Simulation summary

ZnPd2Ag2Sr2Ge3 (P2), 2/2 superlattice by DFT-HSE06 => calculated band gap 0.00 eV
Ni6MoNb (P-6m2), 1/1 superlattice by DFT (LDA) => calculated band gap 0.00 eV
SnPtBaGe2 (I4mm) by HISS => calculated band gap 0.00 eV
NiPdSi (P4/nmm) by MN12-SX => calculated band gap 0.00 eV
ordered Cd0.5Hg0.5Se0.5S0.5 (R3m), 1/1 superlattice by DFT-HSE06 => calculated band gap 0.00 eV
ordered ZnTe0.25S0.25Se0.5 (P2221), 2/2 superlattice by revM06 => calculated band gap 3.54 eV
ordered ZrCuSn0.5Si0.5P (P-4m2) by DFT-HSE06 => calculated band gap 0.00 eV
SrS3 (Aea2) by HSEsol => calculated band gap 2.09 eV
post-perovskite IrCaO3 by OFR2 => calculated band gap 0.00 eV; vs experiment: band gap 0.34 eV (post-perovskite, resistivity)
Mg2SnGeO6 (C2/m), 1 + 1 superlattice by DFT-r2SCAN => calculated band gap 3.13 eV
AuAgLa2O4 (P-1), 1/1 superlattice by DFT-HSE06 => calculated band gap 2.99 eV
ordered Cd0.5Hg0.5S (R3m) by DFT-r2SCAN => calculated band gap 0.50 eV